Simulation summary

PtPdLa4I2 [P2/m, No. 10] was studied in r2SCAN+rVV10, where its theoretical VBM–CBM gap equals 0.00 eV.

Within DFT-r2SCAN, ZnNiU [P-62m, No. 189] is found to have a theoretical VBM–CBM gap of 0.00 eV.

Within DFT-r2SCAN, CuPt12Fe3 [P4/mmm, No. 123] is found to have a theoretical VBM–CBM gap of 0.00 eV.

Within DFT-HSE06, Ga3CrMg2 [Cmcm, No. 63] is found to have a theoretical VBM–CBM gap of 0.00 eV.

Within DFT-HSE06, Ag3TlNa2Cl6 [C2/m, No. 12] is found to have a theoretical VBM–CBM gap of 3.50 eV.

Within DFT-HSE06, tavorite-type FeSO4F [C2/c, No. 15] is found to have a theoretical VBM–CBM gap of 3.87 eV.

Zn2CuY3 [Cmmm, No. 65] was studied in DFT-r2SCAN, where its theoretical VBM–CBM gap equals 0.00 eV.

C30H26N4S4 [P-1, No. 2] was studied in DFT-HSE06, where its theoretical VBM–CBM gap equals 3.92 eV.

Cr2YLiO8 [I-4m2, No. 119] was studied in DFT-r2SCAN, where its theoretical VBM–CBM gap equals 2.39 eV.

YK3Si2O7 [P6_3/mmc, No. 194] was studied in DFT-HSE06, where its theoretical VBM–CBM gap equals 5.18 eV.

Within DFT-r2SCAN, Pt2VNb5 [P-4m2, No. 115] is found to have a theoretical VBM–CBM gap of 0.00 eV.

Cr2S3 [R-3c, No. 167] was studied in DFT-r2SCAN, where its theoretical VBM–CBM gap equals 0.92 eV. In experiments on Cr2S3 (phase not stated), the band gap is 0.9 eV (n-type).

HgCu2I4 [P-42m, No. 111] was studied in DFT-HSE06, where its theoretical VBM–CBM gap equals 1.43 eV. In the lab, HgCu2I4 (I-42m) shows a band gap of 1.96 eV (film, optical measurement).

Ga2HgSe2S2 [C2, No. 5] was studied in r2SCAN+rVV10, where its theoretical VBM–CBM gap equals 1.64 eV.

Within r2SCAN+U, NpB3F12 [P6_3/m, No. 176] is found to have a theoretical VBM–CBM gap of 3.10 eV.

Pd2RbSe3 [R-3m, No. 166] was studied in DFT-HSE06, where its theoretical VBM–CBM gap equals 1.29 eV.

Within GW (G₀W₀@r2SCAN), Sb2O5 [C2/c] is found to have a theoretical VBM–CBM gap of 2.72 eV. In experiments on Sb2O5 (phase not stated), the band gap is 3.0 eV (anodic passive film on the metal).

KGe3As3 [Pnma, No. 62] was studied in DFT-HSE06, where its theoretical VBM–CBM gap equals 1.16 eV.

ZnErRbTe3 [Cmcm, No. 63] was studied in DFT-HSE06 (remark: 4f levels left out), where its theoretical VBM–CBM gap equals 2.08 eV.

Within DFT-HSE06, NpBi2TlO8 [C2/m, No. 12] is found to have a theoretical VBM–CBM gap of 1.48 eV.

SnCaK2Br6 [R3, No. 146] was studied in DFT-HSE06, where its theoretical VBM–CBM gap equals 4.11 eV.

Within DFT-HSE06, MoO3Cl [P1, No. 1] is found to have a theoretical VBM–CBM gap of 1.83 eV.

IrNaCsCl6 [P312, No. 149] was studied in DFT-HSE06, where its theoretical VBM–CBM gap equals 1.42 eV.

C14H16Cl2N2O6 [P-1, No. 2] was studied in DFT-HSE06, where its theoretical VBM–CBM gap equals 2.48 eV.

Within DFT-HSE06, Ag6BaGe2 [P4/mmm, No. 123] is found to have a theoretical VBM–CBM gap of 0.00 eV.

AgFr2SbCl6 [Fm-3m, No. 225] was studied in DFT-HSE06, where its theoretical VBM–CBM gap equals 2.18 eV.

CuInHfSe4 [Imma] was studied in DFT-HSE06, where its theoretical VBM–CBM gap equals 0.89 eV.

Within GW (G₀W₀@r2SCAN), scheelite-type VScO4 [I4_1/a, No. 88] is found to have a theoretical VBM–CBM gap of 4.11 eV. When VScO4 (I41/amd) is measured, the optical gap is 3.49 eV (77 K, lowest band of the luminescence excitation spectrum).

Within DFT-r2SCAN, TiPt2Cu2 [C2/m] is found to have a theoretical VBM–CBM gap of 0.00 eV.

Ga3ZnBa6 [P2_1/m, No. 11] was studied in DFT-r2SCAN, where its theoretical VBM–CBM gap equals 0.00 eV.

Within DFT-HSE06, NpCaLiN3 [P2_1/m, No. 11] is found to have a theoretical VBM–CBM gap of 2.44 eV.

Within DFT-HSE06, NpLiNaBr6 [P-31c, No. 163] is found to have a theoretical VBM–CBM gap of 3.04 eV.